Mg4GeSiO8 (P3m1, trigonal), Ag incorporated on the Mg sublattice (Ag_Mg) (site 2 of 2), 25% Ag by PW91 -> net spin magnetic moment per cell 1 μB, highest spin magnetic moment among all atomic sites 0.443 μB
zircon-type ZrSiO4, (110)-oriented surface, 9.4 Å film by SevenNet-0 (machine-learned potential) -> surface formation energy 1.12 J m⁻²
WSSe (R3m, rhombohedral), sheet, 3 layers by LDA -> energy of cleavage 0.25 J m⁻²
tetragonal BaTiO3 (P4mm), neutral Ti vacancy, 30-atom cell by revPBE -> net spin magnetic moment per cell 4 μB, highest spin magnetic moment among all atomic sites 0.528 μB
Sn7ZnO8 (Pmm2, orthorhombic), N incorporated on the O sublattice (N_O) (site 6 of 6), 6.25% N by r2SCAN+D3(BJ) -> a 3.838 Å, unit-cell edge length b 7.506 Å, c lattice constant 9.396 Å, average nearest-neighbor distance at the 4-coordinate dopant site 2.172 Å, volume change per atom -1.424 %
Cs2Rb3KBr6 (Cmmm, orthorhombic) by SevenNet-l3i5 (machine-learned potential) -> transverse sound velocity vt of the polycrystalline aggregate 1.267 km/s, elastic Debye temperature θD 125.0 K
Sb2SeTe2 (R-3m, rhombohedral), sheet, 2 layers by PET-OMat-S+D3(BJ) (machine-learned potential) -> energy of cleavage 0.39 J m⁻²
GaAl2AsSb2 (P3m1, trigonal), Se incorporated on the Sb sublattice (Se_Sb) (next to 1 Al and 3 Ga), 1 in 8 by LDA -> calculated occupied-unoccupied gap 0.000 eV
Hf2TiC3 (P-3m1, trigonal) by PBEsol (remark: without LO-TO splitting) -> highest-frequency Γ mode without LO–TO splitting 687 cm⁻¹
LaSi2NbO8 (I-4m2, tetragonal), (100)-oriented surface, 3.5 Å film by PBE0@PBE -> calculated band gap 4.16 eV
PbMgSeTe (R3m, rhombohedral), (11-20)-oriented surface, 8.5 Å film by r2SCAN -> EA 3.38 eV
WTaS2Se2 (P-6m2, hexagonal), In incorporated on the Ta sublattice (In_Ta), 1 in 4 by PBE+D3(BJ) -> a 3.330 Å, c lattice constant 12.33 Å, average nearest-neighbor distance at the 6-coordinate dopant site 2.593 Å, volume change per atom 2.359 %
Ga3Sc2AlP6 (P31m, trigonal) by MACE-MPA-0 (machine-learned potential) -> elastic constant C44 22.70 GPa, highest zone-center phonon frequency of the computed cell 382.1 cm⁻¹, VRH Poisson's ratio 0.341, longitudinal sound velocity vl (polycrystalline) 5.764 km/s, transverse sound velocity vt of the polycrystalline aggregate 2.833 km/s, elastic Debye temperature θD 334.2 K
L12 MgAg3, (111)-oriented surface, 7.1 Å film by PBEsol -> electron work function 4.27 eV
half-Heusler DyNiSb by LDA+U -> net spin moment 1.66 Bohr magnetons per atom
Rb2PdHgI6 (I4/mmm) by LDA -> me* 0.40 m0
chalcopyrite ZnSiP2 (I-42d, tetragonal), (110)-oriented surface, 17.2 Å film by TPSS -> EA 4.57 eV
HfSnO4 (Pmn21), In substituting for Sn, 1 in 4 by PBEsol (remark: doubtful: it includes the strain energy of another functional's geometry) -> substitution energy 2.41 eV
Ti3GeAs4O2 (P1, triclinic) by MACE-MPA-0 (machine-learned potential) (remark: doubtful) -> Voigt–Reuss–Hill shear modulus 9.15 GPa, modulus of elasticity (Hill average) 21.49 GPa, highest zone-center phonon frequency of the computed cell 644.4 cm⁻¹, VRH Poisson's ratio 0.174, longitudinal sound velocity vl (polycrystalline) 2.381 km/s, transverse sound velocity vt of the polycrystalline aggregate 1.496 km/s
ZrTiC2 (R-3m, rhombohedral), (11-20)-oriented surface, 8.0 Å film by LDA (remark: doubtful: it includes the strain energy of another functional's geometry) -> surface formation energy 3.85 J m⁻²
B1 AgCl, (001)-oriented surface, 11.2 Å film by PBEsol -> EA 4.68 eV; vs experiment: AgCl (Fm-3m): electron affinity = 3 eV
3R-MoS2 (R3m) by PBE+D3(BJ) -> atomic volume 17.2 Å^3/atom; vs experiment: volume = 17.73 Å³/atom (diffraction)
zinc-blende ZnTe, Cl incorporated on the Te sublattice (Cl_Te), 1 in 16 by PBEsol -> a 6.063 Å, average nearest-neighbor distance at the 4-coordinate dopant site 2.617 Å, volume change per atom -0.116 %
chalcostibite CuSbS2 by PBEsol0 -> calculated width of the largest electronic gap close to EF 2.213 eV, calculated occupied-unoccupied gap 2.213 eV; vs experiment: band gap = 1.4 eV (powder, diffuse reflectance)
gamma-MgH2 (Pbcn, orthorhombic), neutral missing Mg atom (v_Mg), 24-atom cell, H-rich by PBE -> E_form 1.95 eV
AlGaAs2 (Cm, monoclinic), (010)-oriented surface, 11.9 Å film by HSE06@PBE -> calculated lowest direct bandgap 2.197 eV
4H hexagonal Ag, (0001)-oriented surface, 4.8 Å film by MACE-MPA-0 (machine-learned potential) -> surface formation energy 0.69 J m⁻²; vs experiment: Ag (Fm-3m): mean surface energy = 1.12 J/m² (at the melting point)
Rh3Co2Ni (R32, rhombohedral) by LDA (VWN) -> net spin moment 0.95 Bohr magnetons per atom
B1 CdSe by PBE -> Voigt–Reuss–Hill shear modulus 27.68 GPa, modulus of elasticity (Hill average) 72.15 GPa, elastic constant C11 104.2 GPa, elastic constant C12 39.47 GPa, elastic constant C44 24.95 GPa, VRH Poisson's ratio 0.303; vs experiment: CdSe (P63mc): shear modulus = 15.3 GPa, Young's modulus = 50 GPa, Poisson's ratio = 0.37
ZnO (F-43m, cubic), (110)-oriented surface, 6.4 Å film by TPSS (remark: doubtful: it includes the strain energy of another functional's geometry) -> surface formation energy 0.93 J m⁻²
double perovskite Ba2ScNbO6 (Fm-3m) by HSE06 -> calculated width of the largest electronic gap close to EF 4.232 eV, calculated occupied-unoccupied gap 4.232 eV
PtNi3 (C2/c, monoclinic), (001)-oriented surface, 7.3 Å film by PET-OMat-S (machine-learned potential) -> surface formation energy 2.20 J m⁻²